Computed values

Zr4SSeTe6 (space group P3m1), on the lattice of Mo4SSeTe6 by rev-vdW-DF2 → computed band-gap energy 0.00 eV
NiAl7 (space group I4/mmm), +3.6% equibiaxial strain in (001), other strain components zero by PBEsol → density of states N(E) averaged over approximately E_F ± 0.2 eV 0.334 states/eV per atom, average in-plane stress (σ_xx + σ_yy)/2 (tensile > 0) 7.493 GPa
CsCl-type MgAu, under 4 GPa by PBE → volume per atom 17.3 Å^3/atom [expt.: MgAu (Pm-3m) at ambient pressure: volume = 17.48 Å³/atom (diffraction)]
Sr2RuNbO6 (space group C2/m) by PBEsol → net magnetization 0.10 μB/atom
ilmenite-type MgGeO3 (space group R-3), constrained to the MgTiO3 lattice by LDA → average nearest-neighbour interatomic distance 1.909 Å, mean distance between the germanium site and the 6 closest atoms 1.917 Å
rhombohedral LaAlO3 (space group R-3c), under 6 GPa by PBE+D3 → volume per atom 10.7 Å^3/atom [expt.: LaAlO3 (R-3c) at ambient pressure: volume = 11.05 Å³/atom (diffraction)]
NaFeSn2O6 (space group C2/c), under biaxial strain of +0.8% in the (001) plane by PBEsol (remark: not the ground state) → conduction-band effective mass 1.92 m_0
WC-type MoP, under biaxial strain of -1.2% in the (0001) plane by PBE → volume per atom 14.3 Å^3/atom [expt.: unstrained MoP (P-6m2): volume = 14.35 Å³/atom (diffraction)]
TaMo (space group Pm-3m) by revTPSS → density of states N(E) averaged over approximately E_F ± 0.2 eV 0.605 states/eV per atom
TiNbS4, sheet, on the lattice of CoNbS4 by PBE → density of states N(E) averaged over approximately E_F ± 0.2 eV 0.685 states/eV per atom, spin polarisation of the electronic states near the Fermi level 15.96 %, max. atomic spin moment m_s 0.154 Bohr magnetons
Ga2AlSb3 (space group Cc) by PBE → heat of formation -0.17 eV/atom
Hg2SSe (space group P3m1), under biaxial strain of -1.2% in the (0001) plane by LAK → strain energy 2.222 meV atom⁻¹, average in-plane stress (σ_xx + σ_yy)/2 (tensile > 0) -0.972 GPa
GeHfO4 (space group Cmmm), -2.4% strain along [001], no Poisson relaxation by SevenNet-l3i5 (machine-learned potential) → softest optical mode frequency at q = 0 (negative if unstable) 136.7 1/cm
TiNiGe2 (space group Pmn21), -2.25% uniaxial deformation along [100] by r²SCAN → density of states N(E) averaged over approximately E_F ± 0.2 eV 0.410 states/eV per atom
Li6ZnS4 (space group P63mc) by PBEsol → computed band-gap energy 2.89 eV
Sr2HfSnO6 (space group C2/m), under 1.5 GPa by PBE → lattice constant a 9.998 Å, lattice parameter b 5.787 Å, length of lattice vector c 5.811 Å, density 6.896 g/cc, average nearest-neighbour interatomic distance 2.164 Å, minimum distance from Sn to its nearest neighbors 2.079 Å
Hf2GeSiTe2 (space group P-4m2) by PBEsol → lattice constant a 3.701 Å, density 9.402 g/cc, average nearest-neighbour interatomic distance 2.771 Å, minimum distance from Si to its nearest neighbors 2.617 Å, largest Si–ligand distance in the first coordination shell 2.798 Å
Al4As3Sb (space group Pmm2), constrained to the Ga4As3Sb lattice by GFN1-xTB (tight binding) → G_H 23.46 GPa, Young's modulus (Voigt–Reuss–Hill average) 57.71 GPa, Voigt-Reuss-Hill Poisson ratio ν_VRH 0.230, isotropic aggregate V_P 4.235 km s⁻¹, transverse acoustic velocity v_T in polycrystalline form 2.507 km s⁻¹, θ_D from the mean sound velocity 281.7 K
Ag6InSi (space group P4/mmm), +0.5% biaxial strain in the (001) plane by PBE → volume per atom 18.2 Å^3/atom
ScInAlN3 (space group P3m1), +1% biaxial strain in the (0001) plane by PET-OMat-S (machine-learned potential) → volume per atom 11.2 Å^3/atom
InAlO3 (space group R32), +1.5% uniaxial deformation along [1-100] by PET-MAD-S 1.6 (machine-learned potential) → strain energy 1.974 meV atom⁻¹, uniaxial stress σ (positive in tension) 4.001 GPa
CoRuCuAl (space group I-4m2), constrained to the CoNiCuAl lattice by LDA → density of states N(E) averaged over approximately E_F ± 0.2 eV 1.050 states/eV per atom, mean magnitude of the group velocity on the Fermi surface 2.093 10⁵ m/s, spin polarisation of the electronic states near the Fermi level -27.05 %, max. atomic spin moment m_s 0.643 Bohr magnetons
ScInO3 (space group R3c) by LDA → heat of formation -2.84 eV/atom
GaAlAsSb (space group R3m) by PBE+D3(BJ) → volume per atom 26.0 Å^3/atom
CoNiB (space group Fmmm), at 4 GPa by PBEsol → volume per atom 8.3 Å^3/atom
Mg4SSe3 (space group Pm) by PBEsol → heat of formation -1.27 eV/atom
In2AlN2As (space group Pm), under biaxial strain of -1.6% in the (010) plane by PBEsol → lattice constant a 6.254 Å, lattice parameter b 3.591 Å, length of lattice vector c 8.886 Å, density 5.995 g/cc, average nearest-neighbour interatomic distance 2.115 Å, minimum distance from N to its nearest neighbors 1.881 Å
TiMoS4 (space group P-6m2), under 6 GPa by optB88-vdW → volume per atom 17.1 Å^3/atom
PbSe (space group F-43m) by revPBE (remark: doubtful: it includes the strain energy of another functional's geometry) → heat of formation -0.40 eV/atom [expt.: PbSe (cubic, Fm-3m): formation enthalpy = -103 kJ/mol]
rock-salt LiCl (space group Fm-3m), +2% equibiaxial strain in (110), other strain components zero by PBEsol (remark: without LO-TO splitting) → top zone-centre optical mode 191 1/cm [expt.: LiCl (Fm-3m): highest zone-centre phonon = 201 cm⁻¹ (film, far-infrared transmission)]
InAlPSb (space group R3m), under biaxial strain of +1% in the (0001) plane by LDA → volume per atom 26.9 Å^3/atom
BaPb3 (space group R-3m) by PBEsol → density of states N(E) averaged over approximately E_F ± 0.4 eV 0.473 states/eV per atom